Simulation summary

Task: estimate the RPBE result for Zr5TiN6 (No. 164) (compare: mixture).
Answer: V_0 (RPBE) 11.90 Å³/atom and ΔE_f (RPBE) -1.520 eV/atom

Q: What does RPBE give for Li3UF6 (Cmcm) (compare: mixture)?
A: The V_0 (RPBE) is 11.77 Å³/atom, the ΔE_f (RPBE) is -3.009 eV/atom and the highest RPBE on-site magnetic moment is 2.51 Bohr magnetons.

Task: estimate the RPBE result for BeO (No. 62) (compare: structure).
Answer: V_0 (RPBE) 7.44 Å³/atom and ΔE_f (RPBE) -2.530 eV/atom
When BeO (P63mc) is measured, the volume is 6.90 Å³/atom (diffraction) and the formation enthalpy is -3.17 eV/atom (298 K).

Q: What does RPBE give for Fe2CoNi (No. 225) (compare: mixture)?
A: The V_0 (RPBE) is 11.93 Å³/atom, the ΔE_f (RPBE) is -0.003 eV/atom and the highest RPBE on-site magnetic moment is 2.87 Bohr magnetons.